{"compound": "AlGa3N2P2", "space_group": "P3m1", "system": "+0.75% uniaxial strain along [11-20]", "method": "DFT (PBEsol)", "a-axis lattice constant [Å]": 3.500, "lattice parameter c [Å]": 11.65, "crystal density [g cm⁻³]": 4.361, "mean nearest-neighbor separation [Å]": 2.047, "minimum first-shell coordination distance d_min of P [Å]": 2.257, "first-shell P bond distance (max.) [Å]": 2.351}
{"compound": "wurtzite-derived Mg2PN3", "method": "DFT (r2SCAN)", "a-axis lattice constant [Å]": 9.712, "b lattice parameter [Å]": 5.645, "lattice parameter c [Å]": 4.692, "crystal density [g cm⁻³]": 3.140, "mean nearest-neighbor separation [Å]": 1.777, "mean interatomic distance between phosphorus and its 4 nearest neighbouring atoms [Å]": 1.649, "measured": "a = 9.705 Å (powder X-ray diffraction, on the paper's own axes)"}
{"compound": "diniobium carbide", "space_group": "P-3m1", "method": "DFT (r2SCAN)", "a-axis lattice constant [Å]": 3.133, "lattice parameter c [Å]": 4.982, "crystal density [g cm⁻³]": 7.754, "mean nearest-neighbor separation [Å]": 2.197, "minimum first-shell coordination distance d_min of C [Å]": 2.197, "first-shell C bond distance (max.) [Å]": 2.197, "measured": "a = 3.128, c = 4.974 Å (Mo2C type, pseudohexagonal), density 7.85 g/cm³ (Mo2C type, x-ray)"}
{"compound": "NiRuY2", "space_group": "P4/mmm", "method": "DFT (r2SCAN)", "a-axis lattice constant [Å]": 3.408, "lattice parameter c [Å]": 6.668, "crystal density [g cm⁻³]": 7.239, "mean nearest-neighbor separation [Å]": 2.929}
{"compound": "Zn2Cd2CaTe5", "space_group": "R3m", "system": "+0.75% uniaxial strain along [0001]", "method": "hybrid DFT (HSE06)", "a-axis lattice constant [Å]": 4.542, "lattice parameter c [Å]": 57.79, "crystal density [g cm⁻³]": 4.987, "mean nearest-neighbor separation [Å]": 2.760, "minimum first-shell coordination distance d_min of Ca [Å]": 2.977, "first-shell Ca bond distance (max.) [Å]": 3.129}
{"compound": "Ti2ZrSe6", "space_group": "P-3m1", "system": "-3.6% uniaxial strain along [1-100]", "method": "r²SCAN+D3(BJ)", "a-axis lattice constant [Å]": 3.539, "lattice parameter c [Å]": 18.33, "crystal density [g cm⁻³]": 5.402, "mean nearest-neighbor separation [Å]": 2.568, "minimum first-shell coordination distance d_min of Ti [Å]": 2.533, "first-shell Ti bond distance (max.) [Å]": 2.567}
{"compound": "ordered Hf0.5Zr0.5S2", "space_group": "P-3m1", "system": "+0.75% biaxial strain in the (0001) plane", "method": "r²SCAN+D3(BJ)", "a-axis lattice constant [Å]": 3.672, "lattice parameter c [Å]": 11.66, "crystal density [g cm⁻³]": 4.853, "mean nearest-neighbor separation [Å]": 2.554, "minimum first-shell coordination distance d_min of S [Å]": 2.546, "first-shell S bond distance (max.) [Å]": 2.563}
{"compound": "Al5PAsSb3", "space_group": "Imm2", "method": "DFT (r2SCAN)", "a-axis lattice constant [Å]": 4.202, "b lattice parameter [Å]": 4.203, "lattice parameter c [Å]": 29.58, "crystal density [g cm⁻³]": 3.853, "mean nearest-neighbor separation [Å]": 2.553}
{"compound": "IrNaK2H6", "space_group": "Fm-3m", "method": "DFT (r2SCAN)", "a-axis lattice constant [Å]": 8.020, "crystal density [g cm⁻³]": 3.855, "mean nearest-neighbor separation [Å]": 1.981, "mean interatomic distance between potassium and its 12 nearest neighbouring atoms [Å]": 2.854}
{"compound": "AuV8", "space_group": "I4/mmm", "method": "DFT (r2SCAN)", "a-axis lattice constant [Å]": 8.923, "lattice parameter c [Å]": 3.086, "crystal density [g cm⁻³]": 8.170, "mean nearest-neighbor separation [Å]": 2.538, "minimum first-shell coordination distance d_min of V [Å]": 2.452, "first-shell V bond distance (max.) [Å]": 3.114}
{"compound": "Rb2TlInO4", "space_group": "P2/m", "method": "DFT (r2SCAN)", "a-axis lattice constant [Å]": 5.921, "b lattice parameter [Å]": 3.410, "lattice parameter c [Å]": 6.697, "crystal density [g cm⁻³]": 7.119, "mean nearest-neighbor separation [Å]": 2.398, "β (conventional cell) [°]": 107.1}
{"compound": "epsilon-InAu3", "method": "DFT (r2SCAN)", "remark": "doubtful: the k-mesh, or the interpolation on it, may be too coarse", "a-axis lattice constant [Å]": 4.693, "lattice parameter c [Å]": 5.211, "measured": "a = 4.746, b = 5.864, c = 5.168 Å (X-ray diffraction, on the paper's own axes)"}
{"compound": "Cd4ZnSSe4", "space_group": "Imm2", "method": "DFT (r2SCAN)", "a-axis lattice constant [Å]": 4.206, "b lattice parameter [Å]": 4.229, "lattice parameter c [Å]": 30.13, "crystal density [g cm⁻³]": 5.348, "mean nearest-neighbor separation [Å]": 2.571}
{"compound": "Co2AlSi2", "space_group": "P-3m1", "method": "DFT (r2SCAN)", "a-axis lattice constant [Å]": 3.891, "lattice parameter c [Å]": 4.583, "crystal density [g cm⁻³]": 5.554, "mean nearest-neighbor separation [Å]": 2.270}
{"compound": "Au6LiAg", "space_group": "Cmmm", "system": "-1.5% uniaxial strain along [010]", "method": "DFT (r2SCAN)", "a-axis lattice constant [Å]": 5.763, "b lattice parameter [Å]": 8.138, "lattice parameter c [Å]": 5.790, "crystal density [g cm⁻³]": 15.86, "mean nearest-neighbor separation [Å]": 2.859, "minimum first-shell coordination distance d_min of Ag [Å]": 2.882}
{"compound": "WNbSSe3", "space_group": "P3m1", "system": "at 8 GPa", "method": "r²SCAN+D3(BJ)", "a-axis lattice constant [Å]": 3.259, "lattice parameter c [Å]": 11.98, "crystal density [g cm⁻³]": 8.217, "mean nearest-neighbor separation [Å]": 2.491, "minimum first-shell coordination distance d_min of S [Å]": 2.403, "first-shell S bond distance (max.) [Å]": 2.403}